Calculations on Sc3AlN4 in Pm (-3% biaxial strain in the (010) plane, other dimensions held) with SCAN (remark: doubtful: it includes the strain energy of another functional's geometry) yield a strain energy per atom of 16.23 meV/atom.
With PBE, we obtain for Ba2CaMoO6 in Fm-3m (+3% biaxial strain in the (001) plane, other dimensions held) (remark: without LO-TO splitting) a maximum zone-center phonon frequency (no LO-TO splitting) of 735 cm^-1. Measurements on unstrained Ba2CaMoO6 (Fm-3m) find a highest zone-centre phonon of 802 cm⁻¹ (powder, Raman).
Calculations on LaHfNO2 in Pmma, no. 51 with PBEsol yield an electron effective mass m* of 0.54 m_0.
Calculations on ordered In0.5Ga0.5S0.5Se0.5 in P-6m2, no. 187 (+1.5% biaxial strain parallel to (0001)) with PET-OMAD-S+D3(BJ) (machine-learned potential) yield a strain energy per atom of 3.303 meV/atom and an average in-plane stress (σxx + σyy)/2 (tensile > 0) of 1.453 GPa.
With PBE+D3(BJ), we obtain for TaWSSe3 in P3m1, no. 156 (uniaxial ε_[11-20] = -3%, ε⊥ = 0) an electronic density of states near the Fermi level (within about 0.2 eV) of 0.447 states/eV per atom, a strain energy per atom of 11.35 meV/atom and a uniaxial stress σ (positive in tension) of -6.324 GPa.
With PBE, we obtain for PbTiO3 in I4/mcm, no. 140 a density ρ of 8.064 g/cc, a mean nearest-neighbour (NN) spacing of 2.131 angstrom, a unit-cell parameter a of 5.604 angstrom, a lattice parameter c of 7.950 angstrom and a mean bond length between the Pb site and its 12 nearest neighbours of 2.806 angstrom. In the lab, PbTiO3 (P4mm) shows a density of 7.78 g/cm³ (ceramic).
Calculations on ordered PbHf0.5Ti0.5O3 in Pmm2, no. 25 with PBEsol (remark: doubtful) yield an electron effective mass m* of 1.04 m_0.
Calculations on bcc Mo (+0.75% biaxial strain parallel to (001)) with PET-OMat-S (machine-learned potential) yield an atomic volume of 15.9 Å³ per atom. As measured, unstrained Mo (Im-3m) has a volume of 15.58 Å³/atom (diffraction).